{"compound": "MgZnO2", "space_group": "Pmn2_1", "method": "PBE+D3(BJ)", "effective mass of electrons [m₀]": 0.28}
{"compound": "Ge3C2Si", "space_group": "P6_3/mmc", "method": "SevenNet-l3i5 (machine-learned potential)", "Hill shear modulus [GPa]": 27.21, "Hill Young's modulus E_H [GPa]": 76.06, "C11 [GPa]": 193.8, "C12 [GPa]": 97.19, "C13 [GPa]": 76.79, "C33 [GPa]": 226.8}
{"compound": "Ru2Rh3CoAl6", "space_group": "Pmmm", "system": "uniaxial strain ε = -3% along [001]", "method": "DFT-r2SCAN", "D(E) averaged from about 0.4 eV below to about 0.4 eV above E_F [states/eV per atom]": 0.275, "energy difference ΔE with respect to the unstrained lattice [meV/atom]": 12.16, "uniaxial stress (+ tensile, − compressive) [GPa]": -10.05}
{"compound": "BSbO4", "space_group": "I-4", "method": "DFT-PBEsol", "static dielectric constant κ": 6.9}
{"compound": "Zn2SeS", "space_group": "P3m1", "system": "P3m1 site ordering, fraction of unlike pairs = 25%", "method": "DFT-PBEsol", "unit-cell parameter a [Å]": 3.884, "unit-cell parameter c [Å]": 12.73, "mass density [g/cm3]": 4.826, "⟨d_NN⟩ [Å]": 2.360}
{"compound": "Cu2CoMnO4", "space_group": "I-4m2", "system": "+0.5% (001) biaxial strain", "method": "DFT-PBEsol", "largest local magnetic moment (spin contribution) [μB]": 3.578, "energy difference ΔE with respect to the unstrained lattice [meV/atom]": 0.397, "direction-averaged in-plane stress σ_ip (positive for tension) [GPa]": 1.506}
{"compound": "ZnMn2Se4", "space_group": "Fd-3m", "method": "MACE-MPA-0 (machine-learned potential)", "cell volume per atom [Å3/atom]": 21.8}
{"compound": "Cd2PbSe3", "space_group": "I-4m2", "method": "MS2", "effective mass of electrons [m₀]": 0.27}
{"compound": "W4Se3Te5", "space_group": "Pm", "system": "+1.5% (001) biaxial strain, out-of-plane dimension fixed", "method": "PBE+D3(BJ)", "D(E) averaged from about 0.4 eV below to about 0.4 eV above E_F [states/eV per atom]": 0.278, "energy difference ΔE with respect to the unstrained lattice [meV/atom]": 6.443, "direction-averaged in-plane stress σ_ip (positive for tension) [GPa]": 3.051}
{"compound": "fcc Pd", "method": "DFT-PBE", "C44 [GPa]": 63.22, "expt.": "C44 71.6 GPa (single crystal, 298 K)"}
{"compound": "rutile TiO2", "space_group": "P42/mnm", "system": "at 10 GPa", "method": "GFN1-xTB (tight binding)", "cell volume per atom [Å3/atom]": 8.7, "expt.": "TiO2 (P42/mnm) at ambient pressure: volume 10.39 Å³/atom (diffraction)"}
{"compound": "Na3AsS3", "space_group": "R3c", "method": "PET-MAD-S 1.6 (machine-learned potential)", "remark": "without LO-TO splitting", "highest optical phonon frequency at Γ [1/cm]": 356}
{"compound": "HfZr3O8", "space_group": "P-4m2", "system": "-0.75% (001) biaxial strain", "method": "DFT-PBEsol", "unit-cell parameter a [Å]": 3.553, "unit-cell parameter c [Å]": 10.37, "mass density [g/cm3]": 7.358, "⟨d_NN⟩ [Å]": 2.065, "shortest O nearest-neighbour distance [Å]": 2.060, "largest O–ligand distance in the first coordination shell [Å]": 2.067}
{"compound": "YNbB4", "space_group": "Pmmm", "method": "PET-OMAD-S (machine-learned potential)", "ΔE_f [eV atom⁻¹]": -0.76}
{"compound": "Ga4PAs2Sb", "space_group": "Pm", "system": "at the lattice parameters of In4PAs2Sb", "method": "PET-MAD-S 1.6 (machine-learned potential)", "softest optical mode frequency at q = 0 (negative if unstable) [1/cm]": 63.18}
{"compound": "Ba3Zr2Te7", "space_group": "I4/mmm", "method": "DFT-PBEsol", "mass density [g/cm3]": 5.712, "⟨d_NN⟩ [Å]": 2.988, "unit-cell parameter a [Å]": 5.554, "unit-cell parameter c [Å]": 28.04, "avg. 1NN shell distance (Te site) [Å]": 2.816}